When ordered Zr₀.₅Hf₀.₅Si₀.₅Ge₀.₅ in Pmm2 (on the lattice of ZrVSiGe) is calculated with LDA, the DOS near E_F (about ±0.2 eV) is 0.325 states/eV per atom.
When In4P3As in Amm2 is calculated with PET-OMat-S (machine-learned potential), the V/N is 27.2 A^3/atom.
We ran PBE on YScN₂ in P2/m and found that its ρ is 5.075 g/cm3 and its avg. NN distance r_NN is 2.361 Å.
We ran PBE on Zr₄Al₃C₆ in P6₃/mmc and found that its calculated electronic band gap is 0.00 eV.
When Ge₂SbPO in Cm (-2.25% biaxial strain in the (100) plane) is calculated with PBEsol, the V/N is 21.0 A^3/atom.
We ran PBEsol on TiGe2O6 in C2 (remark: doubtful) and found that its directionally averaged hole effective mass (harmonic mean) is 3.963 m0 and its Poisson's ratio (Voigt–Reuss–Hill average) is 0.202.
When Ir₄Cd in R-3m (-1.5% biaxial strain in the (0001) plane) is calculated with r2SCAN, the strain along the (0001) plane normal is 1.002 %.
When ordered GeSe₀.₅Te₀.₅ in Cm (Cm order with 39% unlike pairs) is calculated with PET-OMat-S (machine-learned potential), the V/N is 26.2 A^3/atom.
When cubic Laves phase ScAl₂ is calculated with PBE, the minimum optical phonon frequency ω_min at the Γ point (imaginary modes negative) is 159.2 1/cm.
When InAlN2 in P3m1 (+0.5% biaxial strain in the (0001) plane) is calculated with LAK, the V/N is 13.3 A^3/atom.
We ran PBE on zinc telluride (ZnTe) and found that its V/N is 29.9 A^3/atom. In experiments on it, the volume is 28.08 Å³/atom (diffraction).
When Mg₂SbCl in P3m1 is calculated with PBEsol, the ρ is 3.175 g/cm3, the avg. NN distance r_NN is 2.615 Å, the unit-cell parameter a is 4.337 Å, the unit-cell parameter c is 6.609 Å and the d_avg (Mg site to first-shell neighbours) is 2.826 Å.
When Hf4TiB5 in Immm is calculated with r2SCAN, the formation energy is -0.44 eV per atom.
When magnesium germanium nitride (MgGeN₂) in P3m1 (at 6 GPa) is calculated with WC, the calculated electronic band gap is 0.33 eV. Measurements on MgGeN2 (Pna21) find a band gap of 4.28 eV (film, optical transmittance).
When GeSiO4 in Cmmm (+0.8% biaxial strain in the (001) plane) is calculated with GW (G0W0@PBE), the calculated min. direct gap is 4.931 eV.
When potassium hexafluoropalladate(IV) (K₂PdF₆) in Fm-3m is calculated with PBEsol, the formation energy is -2.11 eV per atom. In the lab, K2PdF6 (P-3m1) shows a formation enthalpy of -2040 kJ/mol (at 298 K, by solution calorimetry).
When ZrRuCo₅Ge₆ in Cmm2 (+3% biaxial strain in the (010) plane) is calculated with PBEsol, the V/N is 13.7 A^3/atom.
When FeTlOF₃ in P2₁ is calculated with PBE+U, the formation energy is -2.03 eV per atom.
When ScGa₂AlO₆ in R3 is calculated with MACE-MPA-0+D3(BJ) (machine-learned potential), the formation energy is -2.77 eV per atom.
When vacancy-ordered double perovskite K2PtBr6 in Fm-3m is calculated with HSE06, the calculated min. direct gap is 2.192 eV.
When Cs₂CuScCl₆ in P-3m1 is calculated with PBEsol (remark: doubtful), the directionally averaged hole effective mass (harmonic mean) is 6.060 m0.
When BWO (Bi₂WO₆) in Cmce (-1% uniaxial strain along [001]) is calculated with PBEsol (remark: doubtful), the directionally averaged hole effective mass (harmonic mean) is 1.805 m0.
When Ge2Si in Imm2 (at 4 GPa) is calculated with PBE, the directionally averaged hole effective mass (harmonic mean) is 0.122 m0.
We ran PBEsol on Sn2GeSiO8 in Pm and found that its calculated min. direct gap is 1.477 eV.